Computed values

[LDA] GaAl2As3 (Imm2), -3.6% uniaxial strain along [100]: average electron effective mass = 0.32 mₑ
[PBEsol] TaNbV2O10 (P4), +1.6% uniaxial strain along [001]: length of lattice vector a = 6.773 Å, c-axis lattice parameter = 4.066 Å, density ρ = 4.770 g/cm³, average distance from each atom to its closest neighbor = 1.735 Å, shortest center-to-vertex distance in the Ta coordination polyhedron = 1.823 Å, longest Ta–neighbour distance in the first coordination sphere = 2.243 Å
[revTPSS] rhombohedral Sn4KP3O12 (R3c), -1.2% biaxial strain in the (0001) plane: hole effective mass (harmonic mean over directions) = 2.166 mₑ
[LDA] orthorhombic CuNi2Mn (Cmmm) (remark: not the ground state; doubtful): magnetic moment per atom = 0.71 Bohr magnetons per atom
[PBE] Zr2CrN (P63/mmc): magnetic moment per atom = 0.50 Bohr magnetons per atom
[PBE] cubic Fe (Im-3m), +1.6% biaxial strain in the (001) plane, other dimensions held: DOS within ~0.2 eV of EF = 0.894 states/eV per atom, average vF = 4.285 10⁵ m/s, spin polarization P close to the Fermi level = 47.16 %, largest local spin magnetic moment μ_spin = 2.133 μB [experiment: unstrained Fe (α, Im-3m): ordered moment 2.175 μB (for Fe, 300 K, spin moment)]
[PET-MAD-S 1.6 (machine-learned potential)] trigonal ordered PbGe0.5Sn0.5 (P3m1) (remark: without LO-TO splitting): top zone-centre optical mode = 202 cm⁻¹
[GLLB-SC] α-Si3N4, -0.5% uniaxial strain along [11-20]: theoretical band gap Eg = 7.53 eV [experiment: unstrained Si3N4 (P31c): optical gap 5.6 eV (powder, diffuse reflectance edge)]
[HSE06@PBE] WSSe (P3m1), +1.6% biaxial strain in the (0001) plane: theoretical lowest direct bandgap = 1.532 eV [experiment: WSSe (alloy, P63/mmc): optical gap 1.77 eV (1 layer, micro-photoluminescence peak)]
[PBE0] K2CuBiBr6 (Fm-3m): theoretical lowest direct bandgap = 3.432 eV
[rVV10] trigonal NbTe (P-3m1): density ρ = 7.740 g/cm³, average distance from each atom to its closest neighbor = 2.833 Å, length of lattice vector a = 3.519 Å, c-axis lattice parameter = 26.47 Å, mean first-shell distance at the Nb site = 2.862 Å
[PBE] B2 AlIr (Pm-3m), on the lattice of AlCu: average vF = 4.676 10⁵ m/s
[PBE] tetragonal ZrS (P4/nmm): DOS within ~0.2 eV of EF = 0.638 states/eV per atom, average vF = 5.094 10⁵ m/s
[PBEsol] SnTi2ZrS8, two-dimensional crystal, +4% biaxial strain in its plane: ionization potential = 6.44 eV
[PBE] monoclinic TaLaO4 (P2/c), +4.5% shear strain between [001] and [010] (remark: doubtful): average electron effective mass = 1.79 mₑ
[r2SCAN] L21 SnCuRh2, +1.2% biaxial strain in the (001) plane (remark: without LO-TO splitting): top zone-centre optical mode = 208 cm⁻¹
[r²SCAN+SOC] cubic Rh3Hf (Pm-3m), -1.2% biaxial strain in the (001) plane: average volume per atom = 14.8 A^3/atom [experiment: unstrained Rh3Hf (Pm-3m): volume 14.96 Å³/atom (diffraction)]
[PBE] TaWCo3Cu (R3m), +0.5% biaxial strain in the (0001) plane: DOS within ~0.2 eV of EF = 1.284 states/eV per atom, strain energy per atom = 0.916 meV/atom, average in-plane stress (tensile positive) = 2.318 GPa
[LDA] orthorhombic NiCoWMn (Fmmm), +1.5% biaxial strain in the (001) plane: longest W–neighbour distance in the first coordination sphere = 2.727 Å, out-of-plane strain normal to (001) = -1.000 %
[LDA] ordered PtS0.5Te0.5, two-dimensional crystal, -1% uniaxial strain along a shortest lattice vector: DOS within ~0.2 eV of EF = 0.549 states/eV per atom, strain energy per atom = 0.450 meV/atom, 2D uniaxial stress σ (positive in tension) = -0.476 N/m
[PBEsol] MgAl2 (P-3m1), on the lattice of CdAl2: average distance from each atom to its closest neighbor = 2.887 Å, mean bond length between the Mg site and its 12 nearest neighbours = 2.977 Å
[PBE] orthorhombic Fe3Li2B2 (Pbam): average volume per atom = 9.4 A^3/atom
[PBEsol] orthorhombic HgCd2S3 (Imm2), -2.25% biaxial strain in the (001) plane: theoretical band gap Eg = 0.41 eV
[PBE] C15 Al2Ca: density ρ = 2.428 g/cm³, average distance from each atom to its closest neighbor = 2.996 Å, length of lattice vector a = 8.013 Å, mean bond length between the Al site and its 6 nearest neighbours = 2.833 Å [experiment: density 2.405 g/cm³ (X-ray density), a = 8.035 Å (MgCu2 type)]